Computed values

When NbW3 [Cmmm] (+3% biaxial strain in the (001) plane) is calculated with PBEsol, the cell parameter a is 3.269 Å, the b is 4.624 Å, the lattice parameter c is 8.780 Å, the density is 16.12 g/cm3, the average nearest-neighbour interatomic distance is 2.718 Å and the minimum first-shell distance around Nb is 2.774 Å.
When K3NaCr2O8 [P-3m1] (+3% uniaxial strain along [0001]) is calculated with LDA (remark: doubtful), the average electron effective mass is 4.73 m_e.
We ran PBE on GaY3N4 [P-43m] and found that its softest optical mode frequency at q = 0 (negative if unstable) is 144.4 cm^-1.
We ran LDA on tetragonal ordered CdSe0.5Te0.5 [P4/mmm] (remark: doubtful: it includes the strain energy of another functional's geometry) and found that its E_form is -0.3 eV atom⁻¹.
We ran PW91 on monoclinic indium gallium aluminum oxide (InGa2AlO6) [Cm] and found that its orientationally averaged effective hole mass (harmonic average) is 5.525 m_e.
When a 2D form of Bi1 S1 Sb1 Te2 (isotropic in-plane strain of -0.5%) is calculated with revPBE, the E_vac − E_CBM is 4.2 eV.
We ran PBEsol on hexagonal zirconium iron antimonide (Zr3Fe4Sb2) [P-62m] (pressure: 4.5 GPa) and found that its electronic density of states near the Fermi level (within about 0.2 eV) is 0.799 states/eV per atom.
When rhombohedral lead hafnium oxide (Pb4HfO6) [R-3c] is calculated with PBE, the orientationally averaged effective hole mass (harmonic average) is 0.837 m_e.
When alpha-moly disilicide [I4/mmm] is calculated with PET-OMAD-S (machine-learned potential), the elastic-constant Debye temperature TD is 693.5 K. In the lab, it shows a Debye temperature of 759 K (single crystal, from elastic constants, from pulse-echo elastic constants at room temperature).
We ran PBEsol on monoclinic Ti-Cu-Al compound Ti3CuAl2 [P2/m] (strained +6.75% in shear between [001] and [010]) and found that its average nearest-neighbour interatomic distance is 2.678 Å, its minimum first-shell distance around Cu is 2.639 Å and its longest Cu–X distance (X = first-shell neighbor) is 2.870 Å.
When orthorhombic Ti-Ta-Al compound TiTaAl2 [Amm2] is calculated with PBEsol, the electronic density of states near the Fermi level (within about 0.4 eV) is 0.651 states/eV per atom.
We ran PBE on monoclinic ordered Hg0.5Cd0.5S [Cm] and found that its mean Cd-site bond distance (CN = 4) is 2.570 Å.
We ran PBEsol on wurtzite CdSe [P63mc] (-0.75% biaxial strain in the (0001) plane) and found that its strain energy is 0.951 meV atom⁻¹ and its average in-plane normal stress (+ tensile, − compressive) is -0.642 GPa.
When tetragonal ordered Sc0.5In0.5N [P4/mmm] is calculated with LDA, the V/N is 12 Å³/atom.
When NaCl-type sodium iodide (+2.4% biaxial strain parallel to (001), zero out-of-plane strain) is calculated with PBEsol, the calculated smallest direct gap is 3.471 eV. Experimentally, unstrained NaI (Fm-3m) has a band gap of 5.9 eV (at an uncertain temperature).
We ran MACE-MPA-0 (machine-learned potential) on tetragonal cerium titanium oxide (Ce3TiO8) [P4/mmm] and found that its E_form is -3.4 eV atom⁻¹.
When hexagonal B2 N3 Sb1 [P-6m2] is calculated with rev-vdW-DF2, the E_form is 1.3 eV atom⁻¹.
We ran rev-vdW-DF2 on hexagonal Cl2 Sb2 W1 Zr1 [P-6m2] and found that its electronic density of states near the Fermi level (within about 0.2 eV) is 0.479 states/eV per atom.
We ran PBE on trigonal titanium tantalum aluminum carbide (Ti3Ta3Al2C4) [P-3m1] (-0.8% biaxial strain parallel to (11-20)) and found that its V/N is 13 Å³/atom.
We ran PBEsol on tetragonal strontium lead tin oxide (Sr2PbSnO6) [P4/mmm] and found that its density is 6.949 g/cm3, its average nearest-neighbour interatomic distance is 2.222 Å, its cell parameter a is 5.865 Å, its lattice parameter c is 4.148 Å and its mean Sr-site bond distance (CN = 12) is 2.933 Å.
When Zn3S2Se [I-4m2] (-1% biaxial strain in the (001) plane) is calculated with PBEsol, the average electron effective mass is 0.14 m_e.
When trigonal Pd-Mn compound PdMn2 [P-3m1] is calculated with LDA (remark: not the ground state), the magnetization M is 2.4 Bohr magnetons per atom.
We ran r2SCAN on a 2D form of scandium sesquitelluride (uniaxial strain εxx = +2%, x ∥ shortest lattice vector) (remark: doubtful) and found that its average electron effective mass is 0.56 m_e.
When hexagonal Mo1 S2 Se2 W1 [P-6m2] (-3.6% biaxial strain parallel to (0001)) is calculated with rev-vdW-DF2, the cell parameter a is 3.116 Å, the lattice parameter c is 12.97 Å, the density is 7.645 g/cm3, the average nearest-neighbour interatomic distance is 2.456 Å, the minimum first-shell distance around S is 2.407 Å and the longest S–X distance (X = first-shell neighbor) is 2.407 Å.